Calculated properties

- trigonal InGa₃Se₃S (No. 156), biaxial ε∥ = -2%, (0001) plane: PBE+D3(BJ) average electron effective mass 0.14 mₑ
- alpha-YbH₂, uniaxial strain ∥ [100]: +1%: MACE-MPA-0 (machine-learned potential) strain-induced change in total energy 0.287 meV/atom, stress along the uniaxial loading direction (positive for tension) 0.818 GPa
- monoclinic Hf₄Zr₂NbN₇ (No. 12): MACE-MPA-0 (machine-learned potential) lowest q = 0 optical phonon frequency ν_opt (minus sign if imaginary) 85.53 cm⁻¹
- orthorhombic InAlPAs (No. 25), uniaxial strain ∥ [100]: -1%: DFT-HSE06 theoretical min. direct gap 1.765 eV
- ε-FeSi, pressure: 6 GPa: MACE-MPA-0 (machine-learned potential) lowest q = 0 optical phonon frequency ν_opt (minus sign if imaginary) 190.4 cm⁻¹
- MnPtIn (P63/mmc): DFT-r2SCAN (remark: doubtful: it includes the strain energy of another functional's geometry) ΔHf -0.50 eV atom⁻¹
- Sb2Se2Te (R3m), +1.5% biaxial strain in the (0001) plane: PBE+D3(BJ) volume per atom 28.2 A^3/atom [observed: unstrained Sb2Se2Te (R3m): volume = 28.79 Å³/atom (diffraction)]
- SnTe₂, two-dimensional (2D) nanosheet: AM05 work function Φ 4.98 eV
- rhombohedral Zr₂MoRh₃ (No. 166), biaxial ε∥ = +3%, (0001) plane: DFT-PBE volume per atom 17.7 A^3/atom
- rhombohedral Sb₈Te₉ (No. 166), lattice parameters set to Bi₈Te₉ values: PBE+D3(BJ) average nearest-neighbor distance 3.066 Å, average first-shell bond length around the Sb site 3.104 Å
- tetragonal HfZrTiN₃ (No. 107), +2.25% (100) biaxial strain, out-of-plane dimension fixed: DFT-PBEsol average nearest-neighbor distance 2.205 Å, shortest Hf–X distance (X in the first shell) 2.145 Å, d_max from Hf to its first coordination shell 2.341 Å
- elpasolite Cs₂NaBiF₆ (No. 225): MACE-MPA-0 (machine-learned potential) volume per atom 20.8 A^3/atom [observed: volume = 19.40 Å³/atom (diffraction)]